- BaRhSbO6 (P312), Pt-on-Rh substitution (Pt_Rh), on 1 of 6 sublattice sites: r²SCAN ΔE_sub 0.69 eV
- InSb3SeSTe4 (Pm): HSE06+D3 volume per atom 30.2 Å³/atom
- HfGaS (P4/nmm), neutral native S interstitial (S_i), 48-site supercell, all Δμ = 0 relative to the elemental phases: r²SCAN defect formation energy 1.37 eV
- FeSeS (P213), (001) surface plane, 13.8 Å thick: r²SCAN surface energy γ 1.03 J m-2
- ferroelectric lithium metaniobate, Al-on-Li substitution (Al_Li), on 1 of 8 sublattice sites: r2SCAN+rVV10 calculated largest eigenvalue gap in the neighborhood of the Fermi level 3.530 eV, calculated E_LUMO − E_HOMO 0.000 eV [experiment: undoped LiNbO3 (R3c): band gap = 3.97 eV (optical absorption edge)]
- NaC4N3 (NaTCM) (P-1), B-on-C substitution (B_C) (site 2 of 4), 12.5% B-doped: GGA-PBEsol calculated largest eigenvalue gap in the neighborhood of the Fermi level 2.819 eV, calculated E_LUMO − E_HOMO 0.000 eV
- Hg5ZnS3Se3 (P3m1), I-on-Se substitution (I_Se) (site 1 of 3), on 1 of 9 sublattice sites: HSE calculated E_LUMO − E_HOMO 0.000 eV
- CdZnTe2 (P-4m2), neutral antisite Cd on the Te sublattice (Cd_Te) (next to 4 Cd), 32-site supercell, all Δμ = 0 relative to the elemental phases: GGA-PBEsol (remark: doubtful: it includes the strain energy of another functional's geometry) defect formation energy 2.81 eV
- YHfGe (P4/nmm), Ti-on-Hf substitution (Ti_Hf), on 1 of 8 sublattice sites: r2SCAN+SOC ΔE_sub -0.10 eV
- Fr2PtCl6 (Fm-3m), Br-on-Cl substitution (Br_Cl), on 1 of 24 sublattice sites: HSE calculated largest eigenvalue gap in the neighborhood of the Fermi level 3.218 eV, calculated E_LUMO − E_HOMO 3.218 eV
- Hf2ZrNi4As4 (I-42m): GGA-PBEsol volume per atom 16.9 Å³/atom
- CoAg2Cu2 (I4/mmm): EAM (force field) (remark: without LO-TO splitting) top zone-centre optical mode 245 cm-1
- Ti3Pt2NiSi3 (Imm2): BEEF-vdW (remark: doubtful) CBM effective mass 1.57 mₑ
- Sr3Zn3Ga (P-1), (110) surface plane, 8.4 Å thick: MS0 electronic density of states near the Fermi level (within about 0.2 eV) 0.706 states/eV per atom
- W2N3 (ditungsten trinitride) (P63/mmc), two-dimensional crystal, 1L: HSE12s calculated band-gap energy 0.00 eV
- PtSnS (Pca21), (100) surface plane, 6.1 Å thick: r²SCAN CBM depth below vacuum 4.59 eV
- Hf2Se3Te (P3m1), neutral vacant Hf site (Va_Hf) (site 3 of 4), 36-site supercell, all Δμ = 0 relative to the elemental phases: vdW-DF-C09 (remark: doubtful: it includes the strain energy of another functional's geometry) defect formation energy 4.58 eV
- TaRh8 (I4/mmm), (100) surface plane, 8.1 Å thick: GGA-PBEsol E_vac − E_F 4.56 eV
- Rb2LiCrBr6 (P-3m1), (10-10) surface plane, 12.6 Å thick: r2SCAN+rVV10 surface energy γ 0.19 J m-2
- Au7Bi (Fm-3m), Sn substituting for Bi, 1 in 4: HSE (remark: doubtful) ΔE_sub -0.70 eV
- Ca2VIr3 (P63/mmc): PET-OMAD-S (machine-learned potential) second-order elastic constant C44 36.54 GPa, Poisson's ratio (Hill) 0.334, longitudinal sound velocity v_l (polycrystalline) 4.512 km s⁻¹, polycrystalline transverse sound velocity 2.252 km s⁻¹, Debye temperature (elastic) 291.5 K
- Hf3Zr3Ti2N8 (Cm), neutral vacant N site (Va_N) (next to 4 Hf, 1 Ti and 1 Zr), supercell size: 48 atoms: r2SCAN+SOC electronic density of states near the Fermi level (within about 0.4 eV) 0.374 states/eV per atom
- TaW2Mo4 (I4mm), neutral vacant W site (Va_W) (8-fold site), supercell size: 35 atoms: r²SCAN electronic density of states near the Fermi level (within about 0.4 eV) 0.558 states/eV per atom
- CaFeSbO5 (C2/c), neutral Ca vacancy, 32-atom cell: r²SCAN net spin magnetisation per cell 0.000 Bohr magnetons, max. atomic spin moment m_s 3.788 Bohr magnetons